{"formula": "rhombohedral InAl4P4Sb", "sg": "R3m, #160", "xc": "r²SCAN", "remark": "without LO-TO splitting", "highest zone-center phonon frequency [cm-1]": 465}
{"formula": "orthorhombic SiGe", "sg": "Imm2, #44", "case": "under biaxial strain of -2.4% in the (001) plane", "xc": "GFN1-xTB (tight binding)", "remark": "without LO-TO splitting", "highest zone-center phonon frequency [cm-1]": 401, "experiment": "Si0.5Ge0.5 (diamond-type random alloy, Fd-3m): highest zone-centre phonon 490 cm⁻¹ (film, 300 K, Raman scattering)"}
{"formula": "hexagonal Cr2AlB", "sg": "P63/mmc, #194", "xc": "r²SCAN", "remark": "without LO-TO splitting", "highest zone-center phonon frequency [cm-1]": 720}
{"formula": "trigonal NbZr3Ti2N6", "sg": "P-3m1, #164", "xc": "PET-OMat-S (machine-learned potential)", "remark": "without LO-TO splitting", "highest zone-center phonon frequency [cm-1]": 536}
{"formula": "trigonal ScHfNbO6", "sg": "P-31c, #163", "xc": "GGA-PBEsol", "remark": "without LO-TO splitting", "highest zone-center phonon frequency [cm-1]": 720}
{"formula": "trigonal TaReS3Te", "sg": "P3m1, #156", "xc": "rVV10", "remark": "without LO-TO splitting", "highest zone-center phonon frequency [cm-1]": 378}
{"formula": "cubic NaYOsH6", "sg": "F-43m, #216", "case": "external pressure of 8 GPa", "xc": "r²SCAN", "remark": "without LO-TO splitting", "highest zone-center phonon frequency [cm-1]": 2045}
{"formula": "CaMgSn", "sg": "Pnma", "xc": "PET-OMAD-S (machine-learned potential)", "remark": "without LO-TO splitting", "highest zone-center phonon frequency [cm-1]": 241}
{"formula": "tetragonal CaCo2Si2", "sg": "I4/mmm, #139", "case": "under biaxial strain of +1.2% in the (001) plane", "xc": "r²SCAN", "remark": "without LO-TO splitting", "highest zone-center phonon frequency [cm-1]": 390}
{"formula": "monoclinic SrHfV2O8", "sg": "C2/m, #12", "xc": "r²SCAN", "remark": "without LO-TO splitting", "highest zone-center phonon frequency [cm-1]": 973}
{"formula": "cubic AlAsO4", "sg": "F-43m, #216", "xc": "GGA-PBEsol", "remark": "without LO-TO splitting", "highest zone-center phonon frequency [cm-1]": 1086}
{"formula": "D019 Fe3Sn", "sg": "P63/mmc, #194", "case": "+1% axial strain in the [1-100] direction", "xc": "r²SCAN", "remark": "without LO-TO splitting", "highest zone-center phonon frequency [cm-1]": 266}
{"formula": "rocksalt RbCl", "sg": "Fm-3m, #225", "xc": "GGA-PBEsol", "remark": "without LO-TO splitting", "highest zone-center phonon frequency [cm-1]": 114, "experiment": "RbCl (Fm-3m): highest zone-centre phonon 118 cm⁻¹ (film, far-infrared transmission)"}
{"formula": "tetragonal MgLaCoAl2", "sg": "P4/mmm, #123", "xc": "GGA-PBEsol", "remark": "without LO-TO splitting", "highest zone-center phonon frequency [cm-1]": 442}
{"formula": "15R-SiC", "sg": "R3m", "xc": "non-SCC DFTB (tight binding)", "remark": "without LO-TO splitting", "highest zone-center phonon frequency [cm-1]": 802, "experiment": "highest zone-centre phonon 965 cm⁻¹ (15R, Raman)"}
{"formula": "tetragonal Ag9Au", "sg": "P4/mmm, #123", "xc": "GGA-PBEsol", "remark": "without LO-TO splitting", "highest zone-center phonon frequency [cm-1]": 174}